Simulation summary

| formula | space group | system | measured | theory | remark | result |
|---|---|---|---|---|---|---|
| TaPt2S3Se3 | Cm, #8 | ultrathin sheet, 2 layers thick | - | r²SCAN+D3(BJ) | - | avg. NN distance rNN 2.419 Å; thickness d from the bottommost to the topmost atom 8.916 Å; mean interlayer spacing ⟨d⟩ 5.755 Å |
| V3Ru | Fm-3m, #225 | - | - | PBEsol | - | mean atomic volume 12.9 Å³ per atom |
| Co3Pt2Cu7 | P2/m, #10 | - | - | HSE06 | - | magnetic moment per atom 0.53 μ_B/atom |
| HfRh2Al5 | I4/mmm, #139 | - | - | r2SCAN | - | density of electronic states g(E) within roughly 0.4 eV on either side of the Fermi level 0.367 states/eV per atom |
| Al6C3N2 | R-3m | - | - | PBEsol+SOC | - | calculated ε(lowest unoccupied) − ε(highest occupied) 0.000 eV |
| BaSn2O3 | Pca21 | neutral O vacancy (site 3 of 3), 24-atom cell, from the pure elements | - | PBEsol | - | formation energy E_f 3.94 eV |
| Ca2IrB | R3m, #160 | Al_B, 1-in-13 replacement | - | PBEsol | - | density of electronic states g(E) within roughly 0.4 eV on either side of the Fermi level 0.575 states/eV per atom |
| ScIn5CN5 | P1, #1 | closely spaced impurity pair | - | r²SCAN+rVV10 | doubtful: it includes the strain energy of another functional's geometry | pair association energy (negative favors association) -0.329 eV |
| Rb10CuAuO4Te2 | I4/mmm, #139 | - | - | RS-DDH | - | calculated E_gap 3.24 eV |
| SrAu2Ga2 | Cmme, #67 | Ge_Ga (5-fold site), 1-in-12 replacement | - | r²SCAN+D3(BJ)-ATM | - | substitution energy 0.19 eV |
| Cd4Se3Te | Pc | Bi substituting for Te, 1 in 4 | - | r2SCAN | - | net μ_spin per cell 1 μ_B; max. atomic spin moment ms 0.297 μ_B |
| ordered Ge0.9Si0.1 | Cm, #8 | Ga_Ge (site 4 of 9), 1-in-45 replacement | - | HSE06 | - | calculated largest energy gap near the Fermi level 0.784 eV; calculated ε(lowest unoccupied) − ε(highest occupied) 0.000 eV |
| NbGe2 | P3212, #153 | Bi_Ge, 1-in-18 replacement | - | r²SCAN+rVV10 | - | density of electronic states g(E) within roughly 0.4 eV on either side of the Fermi level 0.341 states/eV per atom |
| Co3PdNi6 | P21/m | (010) surface, 5.2 Å film | - | HSE06 | - | density of electronic states g(E) within roughly 0.2 eV on either side of the Fermi level 0.191 states/eV per atom; DOS spin polarization near EF 50.04 %; max. atomic spin moment ms 2.314 μ_B |
| Pt2Al (100) surface | Pnma, #62 | 10.8 Å thick | - | r2SCAN | - | specific surface energy 1.99 J m-2 |
| Cs2RbScF6 | - | film, in (110) orientation,, slab thickness of about 13 Å, indexed in the ordered cell, F atoms nearest the surface replaced with H | - | PBEsol | - | electron affinity 1.45 eV |
| Na4SeS3 | P3m1 | - | - | mTASK | - | directionally averaged hole effective mass (harmonic mean) 1.222 m_0 |
| FeCoPtNi | I-4m2, #119 | - | - | PET-OMat-S (machine-learned potential) | - | lowest optical phonon frequency at Γ (imaginary shown as negative) 152.5 cm^-1 |
| V3Ni2 (110) surface | I4/mmm, #139 | 3.5 Å thick | - | BLYP | doubtful: it includes the strain energy of another functional's geometry | specific surface energy 2.09 J m-2 |
| ScTi2Ru3 | P4/mmm, #123 | Au_Ru (next to 6 Ru and 8 Ti), 1-in-12 replacement | - | PBEsol | doubtful | density of electronic states g(E) within roughly 0.4 eV on either side of the Fermi level 0.355 states/eV per atom |
| GdAg2 | I4/mmm, #139 | - | a = 3.728, c = 9.296 Å (MoSi2 type, X-ray diffraction) | PBEsol | - | lattice parameter a 3.688 Å; unit-cell edge length c 9.253 Å |
| CoPdSn2 (10-10) surface | P-3m1, #164 | 10.2 Å thick | - | r2SCAN | - | density of electronic states g(E) within roughly 0.2 eV on either side of the Fermi level 0.653 states/eV per atom |
| ordered W0.5Mo0.5Te2 | P-6m2, #187 | Br_Te (next to 3 Mo), 1-in-16 replacement | - | PET-MAD-S 1.6 (machine-learned potential) | doubtful: it includes the strain energy of another functional's geometry | substitution energy 0.25 eV |
| Mg3BN3 | P4/mmm | - | Mg3BN3 (P63/mmc): volume 12.46 Å³/atom (diffraction) | PBEsol | - | mean atomic volume 10.7 Å³ per atom |